DFT results

DFT (PBE) gives scheelite-type SrMoO4 a cell parameter a of 5.469 Å and a c-axis length of 12.20 Å. Experiment gives SrMoO4 (I41/a) a = 5.36, c = 11.94 Å (scheelite).
r²SCAN+D3(BJ) predicts that substitutional Bi on the Te site (Bi(Te)) in rhombohedral PtTe (space group #166) (sublattice concentration 1/14) has a cell parameter a of 3.964 Å, a c-axis length of 20.16 Å, an average distance from the dopant site to its 3 nearest neighbors of 2.700 Å and a relative change in volume per atom of 0.387 %.
r2SCAN meta-GGA gives substitutional Sb on the Si site (Sb(Si)) in zinc-blende SiGe (sublattice concentration 1/16) a cell parameter a of 5.573 Å, an average distance from the dopant site to its 4 nearest neighbors of 2.629 Å and a relative change in volume per atom of 1.625 %.
DFT (PBEsol) predicts that LaRu3GeSi (space group P-6c2) has a cell parameter a of 5.601 Å and a c-axis length of 7.378 Å.
DFT (PBE) gives substitutional Fe on the Si site (Fe(Si)) in hexagonal TaSiC2 (space group #186) (sublattice concentration 1/8) a cell parameter a of 3.240 Å, a c-axis length of 10.99 Å, an average distance from the dopant site to its 4 nearest neighbors of 2.043 Å and a relative change in volume per atom of 0.184 %.
r2SCAN meta-GGA gives C substituting for N (next to 1 Hf, 2 Ti and 3 Zr) in HfZr4Ti2N7 (space group Cm) (14.3% C) a cell parameter a of 13.94 Å, a length of lattice vector b of 3.184 Å, a c-axis length of 7.810 Å, an average distance from the dopant site to its 6 nearest neighbors of 2.236 Å and a relative change in volume per atom of 1.164 %.
r2SCAN meta-GGA gives monoclinic HfTi2TaSi8 (space group #6) a cell parameter a of 7.128 Å, a length of lattice vector b of 3.598 Å and a c-axis length of 7.177 Å.
PBE+D3(BJ) gives substitutional Br on the S site (Br(S)) (site 1 of 4) in trigonal TaNbS4 (space group #164) (4.17% Br-doped) a cell parameter a of 3.337 Å, a c-axis length of 23.16 Å, an average distance from the dopant site to its 3 nearest neighbors of 2.734 Å and a relative change in volume per atom of 1.228 %.
DFT (PBE) predicts that L21 NbRu2Al has a cell parameter a of 6.182 Å, a density of 9.052 g cm⁻³, a mean nearest-neighbour (NN) spacing of 2.677 Å and a smallest interatomic separation of 2.677 Å. In experiments on it, a = 6.15 Å (295 K, powder X-ray diffraction).
PBE+D3(BJ) gives trigonal Sn3GeS4Se4 (space group #156) a cell parameter a of 7.394 Å, a c-axis length of 5.885 Å, a density of 5.202 g cm⁻³, a mean nearest-neighbour (NN) spacing of 2.567 Å and an average interlayer spacing of 5.885 Å.
r2SCAN meta-GGA gives monoclinic Zr3TiSi4 (space group #6) a cell parameter a of 5.249 Å, a length of lattice vector b of 3.752 Å and a c-axis length of 6.903 Å.
DFT (PBEsol) predicts that rhombohedral Ba2Hf7O16 (space group #148) has a cell parameter a of 6.397 Å and a c-axis length of 26.87 Å.
DFT (PBE) gives K2PdBr4 (space group P4/mmm) a cell parameter a of 7.540 Å and a c-axis length of 4.431 Å. In experiments on it, a = 7.409, c = 4.309 Å (diffraction).
r2SCAN meta-GGA gives monoclinic Ge2Si3 (space group #12) a cell parameter a of 20.29 Å, a length of lattice vector b of 3.914 Å, a c-axis length of 5.520 Å, a density of 3.613 g cm⁻³, a mean nearest-neighbour (NN) spacing of 2.373 Å and a lattice angle β of the conventional cell of 105.8 °.
DFT (PBEsol) predicts that tetragonal Pb3S2Se (space group #139) has a cell parameter a of 4.219 Å, a c-axis length of 17.88 Å, a density of 7.980 g cm⁻³, a mean nearest-neighbour (NN) spacing of 2.943 Å and a smallest interatomic separation of 2.924 Å.
r2SCAN meta-GGA predicts that NiAs-type AlAs has a cell parameter a of 3.751 Å and a c-axis length of 5.934 Å.
DFT (PBE) predicts that substitutional Sn on the P site (Sn(P)) (5-fold site) in gamma-P3N5 (sublattice concentration 1/12) has a cell parameter a of 2.696 Å, a length of lattice vector b of 13.15 Å, a c-axis length of 4.607 Å, an average distance from the dopant site to its 5 nearest neighbors of 2.029 Å and a relative change in volume per atom of 5.900 %.
DFT (PBEsol) predicts that substitutional Ca on the Na site (Ca(Na)) in O3-NaRhO2 (14.3% Ca-doped) has a cell parameter a of 3.158 Å, a c-axis length of 15.09 Å, an average distance from the dopant site to its 6 nearest neighbors of 2.357 Å and a relative change in volume per atom of 0.748 %.
DFT (PBEsol) predicts that Ir substituting for Ru in Ru (space group Fm-3m) (1 in 27) has a cell parameter a of 3.770 Å, an average distance from the dopant site to its 12 nearest neighbors of 2.674 Å and a relative change in volume per atom of 0.179 %.
DFT (PBEsol) gives substitutional Ge on the Al site (Ge(Al)) in orthorhombic Ga2Al2AsP3 (space group #42) (sublattice concentration 1/8) a cell parameter a of 7.785 Å, a length of lattice vector b of 7.847 Å, a c-axis length of 10.96 Å, an average distance from the dopant site to its 4 nearest neighbors of 2.413 Å and a relative change in volume per atom of 0.152 %.
DFT (PBEsol) gives orthorhombic CsSi (space group #63) a cell parameter a of 5.586 Å, a length of lattice vector b of 13.37 Å, a c-axis length of 3.897 Å, a density of 3.674 g cm⁻³, a mean nearest-neighbour (NN) spacing of 3.010 Å and a smallest interatomic separation of 2.346 Å.
DFT (PBEsol) gives monoclinic Si2CGe (space group #8) a cell parameter a of 11.40 Å, a length of lattice vector b of 3.402 Å, a c-axis length of 6.181 Å, a density of 3.956 g cm⁻³, a mean nearest-neighbour (NN) spacing of 2.023 Å and a lattice angle β of the conventional cell of 99.58 °.
DFT (PBEsol) predicts that orthorhombic Ag3Cd3Sn2 (space group #25) has a cell parameter a of 4.616 Å, a length of lattice vector b of 5.951 Å and a c-axis length of 6.018 Å.
DFT (PBE) gives substitutional Mg on the Co site (Mg(Co)) in hexagonal InCoO3 (space group #194) (sublattice concentration 1/6) a cell parameter a of 3.340 Å, a c-axis length of 12.01 Å, an average distance from the dopant site to its 5 nearest neighbors of 2.057 Å and a relative change in volume per atom of 1.417 %.
DFT (PBEsol) predicts that β-Ge3N4 (space group #176) has a cell parameter a of 8.057 Å, a c-axis length of 3.085 Å, a density of 5.246 g cm⁻³, a mean nearest-neighbour (NN) spacing of 1.837 Å and a smallest interatomic separation of 1.835 Å. Experimentally, it has a = 8.032, c = 3.078 Å (β). Experimentally, Ge3N4 (hexagonal) has a density of 5.25 g/cm³ (powder, 298 K).
DFT (PBEsol) gives orthorhombic Cu2MnSn (space group #40) (remark: not the ground state) a cell parameter a of 4.264 Å, a length of lattice vector b of 9.453 Å, a c-axis length of 5.538 Å, a density of 8.948 g cm⁻³, a mean nearest-neighbour (NN) spacing of 2.595 Å and a smallest interatomic separation of 2.554 Å.
r2SCAN meta-GGA gives Li substituting for Pt (site 2 of 3) in AgPt3Au2 (space group C2) (8.33% Li) a cell parameter a of 4.920 Å, a length of lattice vector b of 8.560 Å, a c-axis length of 4.874 Å, an average distance from the dopant site to its 12 nearest neighbors of 2.813 Å and a relative change in volume per atom of -0.638 %.
DFT (PBE) predicts that InAl3P4 (space group P3m1) has a cell parameter a of 3.961 Å and a c-axis length of 13.04 Å.
DFT (PBEsol) gives substitutional Pd on the Cu site (Pd(Cu)) in orthorhombic IrCoCu2Al4 (space group #35) (sublattice concentration 1/8) a cell parameter a of 5.033 Å, a length of lattice vector b of 7.997 Å, a c-axis length of 5.097 Å, an average distance from the dopant site to its 12 nearest neighbors of 2.670 Å and a relative change in volume per atom of 0.793 %.
PBE+D3(BJ) gives Hf3TiS8 (space group P2/m) a cell parameter a of 8.375 Å, a length of lattice vector b of 3.556 Å, a c-axis length of 8.403 Å, a density of 5.588 g cm⁻³, a mean nearest-neighbour (NN) spacing of 2.492 Å and a lattice angle β of the conventional cell of 94.23 °.
r2SCAN meta-GGA predicts that substitutional Zn on the Ni site (Zn(Ni)) in calcite-type NiCO3 (sublattice concentration 1/8) has a cell parameter a of 4.605 Å, a c-axis length of 14.66 Å, an average distance from the dopant site to its 6 nearest neighbors of 2.096 Å and a relative change in volume per atom of 0.709 %.
r²SCAN+D3(BJ) gives Ga4TeSe2S (space group P3m1) a cell parameter a of 3.797 Å and a c-axis length of 16.23 Å.